Calculated properties

monoclinic Hf2TiS2Se4 (space group C2/m) was studied in HSE06+D3, where its volume equals 23.5 Å³ per atom. Within DFT-HSE06, the (010) surface plane of orthorhombic V9Cu (space group Cmmm) (5.9-Å-thick slab) (remark: doubtful: it includes the strain energy of another functional's geometry) is found to have a surface energy of 2.64 J/m². Within HSE12s, trigonal Pd2In3 (space group P-3m1) is found to have a density of states within about 0.4 eV of the Fermi level of 0.237 states/eV per atom. Within DFT-r2SCAN, substitutional sodium on the strontium site (Na_{Sr}) in cubic Sr2RuAlO6 (space group Fm-3m) (1 in every 8 substituted) (remark: not the ground state) is found to have a substitution energy of 4.29 eV. Within TM, monoclinic ZrVSe4 (space group P2/m) (remark: doubtful: it includes the strain energy of another functional's geometry) is found to have a formation energy of -1.01 eV per atom. Substitutional lead on the silicon site (Pb_{Si}) in tetragonal LaV2Si2C (space group P4/mmm) (1 in every 8 substituted) was studied in DFT-r2SCAN, where its substitution energy equals 1.75 eV. A neutral niobium vacancy (V_{Nb}) (4-fold site) in monoclinic ZnTiNb2O8 (space group P2) (periodic cell with 24 atoms) was studied in DD-RSH-CAM (remark: doubtful), where its computed widest gap near the Fermi level equals 2.263 eV. Within DFT-PBEsol, a neutral P vacancy (6-fold site) in ZrFe6P4 (space group P-6m2) (33-atom cell, from the pure elements) is found to have a formation energy of 4.45 eV. Within HISS, α-Ta5Si3 (space group I4/mcm) is found to have a density of states within about 0.4 eV of the Fermi level of 0.272 states/eV per atom. The (101) surface plane of tetragonal La4YSn3 (space group I4/mcm) (13.9-Å-thick slab) was studied in DFT-HSE06, where its density of states within about 0.2 eV of the Fermi level equals 0.855 states/eV per atom. Within DFT-r2SCAN, the (110) surface plane of tetragonal Co2PtNiAl2 (space group P4mm) (3.9-Å-thick slab) is found to have a work function of 4.71 eV. The (11-20) surface of CaAu2AgAl2 (space group P-3m1) (6.6 Å film) was studied in rMS-RPBEl (remark: doubtful: it includes the strain energy of another functional's geometry), where its surface energy equals 1.03 J/m². monoclinic K5RbAu2Br4 (space group C2) was studied in DFT-HSE06, where its elastic Debye temperature equals 135.4 K. A neutral potassium antisite on the cesium site (K_{Cs}) in cubic Cs2KIrH6 (space group Fm-3m) (periodic cell with 40 atoms) was studied in DFT-PBEsol, where its computed widest gap near the Fermi level equals 2.619 eV and its computed gap between filled and empty levels equals 2.619 eV. Within DFT-r2SCAN, a neutral mercury antisite on the titanium site (Hg_{Ti}) in tetragonal TiHg2Cd (space group P4/mmm) (periodic cell with 32 atoms) is found to have a mean outward shift of the defect site's first shell of neighbours of 0.056 Å and a largest shift of a host atom of 0.071 Å. In the lab, NaSO2 (P2/c) shows a formation enthalpy of -1232 kJ/mol for Na2S2O4 (298.15 K, evaluated thermochemical data). Within MACE-MPA-0 (machine-learned potential), monoclinic NaSO2 (space group P2/c) is found to have a formation energy of -1.59 eV per atom. Within DD-r2SCANH, SrMgP2O7 (space group C2) is found to have a computed band gap of 9.15 eV. Within DFT (LDA), a neutral sulfur vacancy (V_{S}) (site 1 of 2) in monoclinic Ge4SSe3 (space group Pm) (supercell size: 32 atoms, reference: pure elements) is found to have a formation energy of 2.61 eV. Within DFT-PBEsol, the (101) surface plane of tetragonal TiBi2 (space group I4/mcm) (8.9-Å-thick slab) is found to have a surface energy of 0.83 J/m². A (0001) thin film of Co2Se3 (ca. 10 Å thick, outermost cobalt exchanged for iron) was studied in DFT-PBEsol (remark: doubtful: the cells may differ in a second way, such as a distortion that only some of them made, so their differences needn't come from the stated change), where its mean distance to the nearest neighbour equals 2.333 Å, its height between the outermost atoms equals 7.650 Å and its distance from a replaced site to the nearest atom of the rest of the film equals 2.349 Å. A neutral scandium antisite on the aluminum site (Sc_{Al}) (site 2 of 2) in monoclinic Sc3GaAl2N6 (space group Pm) (periodic cell with 24 atoms) was studied in DFT-HSE06, where its computed widest gap near the Fermi level equals 1.888 eV and its computed gap between filled and empty levels equals 1.888 eV. Within DFT-HSE06, substitutional antimony on the germanium site (Sb_{Ge}) in monoclinic Sr4GeTeI2 (space group P2/m) (1 in every 4 substituted) is found to have a substitution energy of -1.09 eV. Substitutional copper on the iron site (Cu_{Fe}) in trigonal FeCo2 (space group P-3m1) (1 in every 12 substituted) was studied in DFT-r2SCAN, where its lattice constant a equals 3.993 Å, its lattice constant c equals 4.887 Å, its mean distance from the doped site to its 8 nearest neighbours equals 2.479 Å and its change in volume per atom equals -0.078 %. A neutral native hafnium interstitial (Hf_{i}) in tetragonal HfAgZn (space group P4/nmm) (periodic cell with 24 atoms) was studied in optB88-vdW, where its density of states within about 0.4 eV of the Fermi level equals 0.525 states/eV per atom. The (11-20) surface plane of trigonal PdAs2O6 (space group P-31m) (7.3-Å-thick slab) was studied in DFT-PBEsol, where its surface energy equals 0.97 J/m². Within DFT-PBEsol, substitutional ruthenium on the copper site (Ru_{Cu}) in chalcopyrite-type CuPN2 (Ru doping level: 6.25%) is found to have a net spin moment of the cell of 1 μB and a largest spin moment on one atom of 0.513 μB. A neutral Mg vacancy in a sheet of MgSn3O4 (32-atom cell) was studied in DFT-HSE06 (remark: doubtful), where its electron affinity equals 4.32 eV. rhombohedral Y4N3 (space group R-3m) was studied in DFT (LDA) (remark: doubtful: it includes the strain energy of another functional's geometry), where its formation energy equals -1.85 eV per atom. Within vdW-DF-cx, the (100) surface plane of perovskite NaOsO3 (5.4-Å-thick slab) (remark: doubtful: it includes the strain energy of another functional's geometry) is found to have a surface energy of 1.24 J/m². Within DFT-PBEsol, a neutral Mo vacancy (site 1 of 2) in NbW3Mo2C3 (space group P3m1) (36-atom cell) is found to have a density of states within about 0.4 eV of the Fermi level of 0.455 states/eV per atom. ZnCd5SnO8 (space group Immm) was studied in HSEsol, where its computed band gap equals 1.29 eV. The (110) surface plane of cubic Pd2AgSb (space group Fm-3m) (11.4-Å-thick slab) was studied in DFT-PBEsol, where its surface energy equals 0.98 J/m².